Calculated properties

intermetallic Na4PbBi3 (120) surface (Pmma, no. 51); r2SCAN+rVV10 (remark: perhaps lowered by a distortion); surface energy 0.48 J/m²
chromium(III) telluride (0001) surface (P-31c, no. 163); r²SCAN; surface energy 0.43 J/m²
ditantalum nitride (P-31m, no. 162); Eliashberg theory (on r2SCAN's linear response, with PBEsol's spin-orbit correction); product of λ and the phonons' mean square energy in r2SCAN, with any correction for spin-orbit coupling 273 meV²; logarithmic mean energy of the phonons that couple 16.6 meV
lanthanum scandium silicide (LaScSi) (I4/mmm, no. 139), (001) surface plane; r²SCAN; surface energy 0.62 J/m²
LiMgAlMo3O12 (100) surface (P-1, no. 2); r²SCAN; surface energy 0.28 J/m²
SrGaAsO (P6_3mc, no. 186), wavelength: 589; HSE06 with independent particles, at long wavelengths; long-wave refractive index by independent particles on HSE06's bands 2.53; long-wave birefringence by independent particles on HSE06's bands 0.477
tetragonal strontium stannate; HSE; formation energy -2.27 eV per atom
intermetallic CaAg3Ga2 (11-20) surface (P6/mmm, no. 191); r²SCAN; work function 4.03 eV
intermetallic Ag3Al (R3, no. 146); r2SCAN with the coupling to phonons; Sommerfeld coefficient γ in r2SCAN 1.71 mJ/(mol K²)
Hg2ZnTe3 (Cc); r²SCAN; density 7.14 g/cm³; energy above competing phases 6 meV/atom; cohesive energy 1.85 eV/atom
Hf3C2N (10-12) surface (P-3m1, no. 164); r²SCAN; surface energy 1.80 J/m²
technetium silicide (TcSi) (P2_13, no. 198); linear response in r2SCAN; electron-phonon coupling λ 0.57
ScVCl6 (P-31c); r²SCAN; density 2.47 g/cm³; energy above competing phases 9 meV/atom; cohesive energy 4.09 eV/atom
radium tantalum oxide (RaTa8O14) (Pbam, no. 55); HSE; calculated least direct gap 1.07 eV
Hf4CuSi4 (C2/m), (112) surface; r²SCAN; work function 4.24 eV
intermetallic MnGa4 (Im-3m, no. 229); r2SCAN+DMFT at 600 K with a fixed double counting, paramagnetic, with an assumed rate for phonons (remark: with mostly assumed scattering); resistivity at 600 K by DMFT 82 μΩ cm
hafnium tantalum nitride (HfTa2N) (P4/nmm, no. 129); r²SCAN; volume 15.1 Å³ per atom
bismuth(III) sulfide (R-3m, no. 166); HSE06+D3; volume 24.8 Å³ per atom; vs lab value: Bi2S3 (Pnma): volume = 25.36 Å³/atom (diffraction)
Ti8ON3 (Cmmm); r²SCAN; volume 12.2 Å³ per atom
intermetallic Gd2RuPt (P4/mmm, no. 123); r2SCAN+rVV10; formation energy -0.76 eV per atom
zinc-blende GeSi (F-43m); HSE; lattice thermal conductivity in its best direction at 300 K by the Boltzmann equation in HSE06 136.17 W/(m K)
Hf2CN (R-3m, no. 166); r2SCAN, for the best-conducting or the mean polarisation (remark: above a zero of ε1 at 2.31 eV that is too damped to count); energy of the lowest plasmon for the best-conducting or the mean polarisation 22.18 eV
yttrium indium oxide (Y3InO6) (R-3, no. 148); HSEsol; formation energy -3.28 eV per atom
Cu2ZnSnTe3Se (Cm, no. 8); HSE; calculated least direct gap 0.54 eV